Simulation summary

PBE run on Fe₅Y₃O₁₂ garnet finished: spin moment of Fe = 3.54 μB [measured: ordered moment = 3.75 μB (garnet, for Fe, octahedral (a) site, polarized neutron diffraction)]
r²SCAN0 run on orthorhombic FeSi₂ finished: spin moment of Fe = 1.37 μB
HSE06+D3 run on D03 Fe3Ga (Fm-3m) finished: spin moment of Fe = 3.17 μB [measured: ordered moment = 2.5 μB (for Fe)]
revPBE+D3 run on orthorhombic Fe₇C₃ (Pnma, orthorhombic) finished: spin moment of Fe = 1.84 μB
PBE+D3 run on Fe₂Se₃O₉ (P6₃/m, hexagonal) (remark: D3 may have made this false) finished: spin moment of Fe = 3.64 μB
r²SCAN+U run on Fe₂BP₃O₁₂ (P6₃/m, hexagonal) finished: spin moment of Fe = 4.02 μB
revPBE+D3 run on Fe₄O₅ (iron oxide) (Cmcm, orthorhombic) (remark: D3 may have made this false) finished: spin moment of Fe = 3.44 μB, spin moment of O = 0.14 μB
r²SCAN+rVV10 run on marcasite FeTe2 (Pnnm) finished: spin moment of Fe = 0.00 μB
optB86b-vdW run on Ca2Fe2O5 (Pnma) finished: spin moment of Fe = 3.44 μB [measured: ordered moment = 4.5 μB (for Fe, 4.2 K)]
PBEsol run on calcite-type FeBO₃ finished: spin moment of Fe = 3.62 μB [measured: ordered moment = 4.7 μB (for Fe, 77 K)]
revTPSS run on rutile FeF₂ (P4₂/mnm, tetragonal) finished: spin moment of Fe = 3.33 μB [measured: ordered moment = 3.93 μB (rutile, single crystal, for Fe, high-energy nonresonant magnetic x-ray diffraction)]
rVV10 run on Fe2MnSi (Fm-3m) finished: spin moment of Fe = 0.60 μB, spin moment of Mn = 2.36 μB [measured: ordered moment = 2.3 μB (L2_1 full Heusler, for Mn, neutron diffraction)]